First-principles data

- Ta3CN2 in Amm2, +1% biaxial strain in the (010) plane: revPBE computed Eg 0.00 eV
- TaSnS₄ in P3̄m1, trigonal: DFT-LDA computed Eg 0.00 eV
- ordered CoGe₀.₂₅Si₀.₇₅ in Pm, monoclinic: revPBE computed Eg 0.00 eV
- TaMo2WAs6 in Cm, -1.5% uniaxial strain along [010]: DFT (PBEsol) computed Eg 0.00 eV
- indium oxide chloride (InOCl), isolated sheet, -1.2% equibiaxial in-plane strain: HSE06 hybrid DFT computed Eg 4.06 eV
- disilver carbonate (Ag₂CO₃) in C2/m, monoclinic, at the lattice parameters of Na₂CO₃: HSE06@PBE computed Eg 2.20 eV; vs expt.: unstrained Ag2CO3 (monoclinic, P21/m): band gap = 2.36 eV (powder, UV-vis diffuse reflectance)
- TlNbCGe in R3m, rhombohedral: DFT-LDA computed Eg 0.00 eV
- bromide of Millon's base (Hg₂NBr) in R3m, rhombohedral, at 2 gigapascals: PBE+rVV10L computed Eg 0.00 eV
- RuCo2PtSi8 in Pmmm: optB86b-vdW computed Eg 0.00 eV
- Ga2CS in P3m1, +1% biaxial strain in the (0001) plane: DFT-LDA (remark: doubtful: the k-points may have missed a band edge, or a crossing of bands) computed Eg 1.25 eV
- ordered In₀.₅Ga₀.₅Se in Cm, monoclinic: HSE06 hybrid DFT computed Eg 1.14 eV
- chalcopyrite ZnSnP2 in I-42d, +1.5% uniaxial strain along [001]: PBE0@PBE computed Eg 2.23 eV; vs expt.: unstrained ZnSnP2 (I-42d): band gap = 1.45 eV (298 K)